When a (10$\bar{1}$0)-oriented BaCu$_{2}$Si surface (space group #194) (3.6 Å film) is calculated with r²SCAN, the mean nearest-neighbour (NN) spacing is 2.547 Å, the slab thickness between the outermost nuclei is 2.245 Å and the shortest interatomic distance is 2.333 Å.
When a Zr-on-Sc substitution (ZrSc) (next to 8 Al) in Sc$_{4}$AgAl$_{3}$ (space group #47) (1 in 16) is calculated with r²SCAN, the a is 3.393 Å, the cell parameter along the b axis is 4.788 Å, the c is 9.609 Å, the mean dopant–neighbour distance over the 8 closest atoms is 2.948 Å and the ΔV$_{atom}$/V$_{atom}$ is 0.010 %.
When an In-on-Ni substitution (InNi) in B20 nickel monosilicide (space group #198) (1 in 16) is calculated with LDA (remark: doubtful: it includes the strain energy of another functional's geometry), the energy of substitution is 4.62 eV.
When Li substituting for Ni (next to 4 Ni and 8 Pt) in CrPt4Ni3 (space group C2/m) (1 in 12) is calculated with HSE (remark: doubtful: the cell isn't fully relaxed), the average DOS within approximately ±0.4 eV of the Fermi level is 0.303 states/eV per atom, the electron spin polarization in an energy window around E$_{F}$ is -12.73 %, the net spin magnetic moment per cell is 30.14 Bohr magnetons and the largest atomic spin magnetic moment is 3.221 Bohr magnetons.
When Ga$_{2}$Al$_{9}$InP$_{6}$Sb$_{6}$ (space group #6) (far pair) is calculated with GGA-PBEsol, the energy change ΔE on forming the pair from isolated defects is 0.012 eV.
When a Hg-on-In substitution (HgIn) (site 2 of 4) in In$_{4}$Ga$_{2}$AsSb$_{5}$ (space group #156) (1 in 12) is calculated with r²SCAN, the a is 4.448 Å, the c is 22.26 Å, the mean dopant–neighbour distance over the 4 closest atoms is 2.765 Å and the ΔV$_{atom}$/V$_{atom}$ is -0.734 %.
When undoped PbSe0.5Te0.5 (alloy, Fm-3m) is measured, the band gap is 0.3 eV (300 K, optical gap). We ran HSE on an As-on-Se substitution (AsSe) in Pb$_{2}$SeTe (space group #160) (1 in 7) and found that its calculated maximum gap around the Fermi energy is 1.022 eV and its calculated energy gap between occupied and unoccupied states is 0.000 eV.
We ran LDA on a Si-on-Ga substitution (SiGa) in In$_{2}$Ga$_{2}$AlSb$_{5}$ (space group #119) (1 in 6) (remark: doubtful: it includes the strain energy of another functional's geometry) and found that its energy of substitution is 1.32 eV.
When Pb substituting for Ta in TaMo6 (space group R-3) (1 in 5) is calculated with r²SCAN, the a is 11.86 Å, the c is 2.771 Å, the mean dopant–neighbour distance over the 8 closest atoms is 2.839 Å and the ΔV$_{atom}$/V$_{atom}$ is 0.886 %.
When a P-on-Te substitution (PTe) in Cs$_{2}$PbTe$_{2}$ (space group #15) (1 in 12) is calculated with HSE, the energy of substitution is 2.23 eV.
We ran GGA-PBEsol on a neutral vacancy on the In sublattice (VIn) (site 1 of 2) in In$_{2}$PbBr$_{6}$ (space group #146) (36-atom cell) and found that its calculated maximum gap around the Fermi energy is 0.509 eV and its calculated energy gap between occupied and unoccupied states is 0.000 eV.
When an Ag-on-Cd substitution (AgCd) (site 3 of 3) in Cd$_{3}$Ga$_{2}$HfO$_{8}$ (space group #1) (1 in 6) is calculated with HLE16, the net spin magnetic moment per cell is 0.999 Bohr magnetons and the largest atomic spin magnetic moment is 0.244 Bohr magnetons.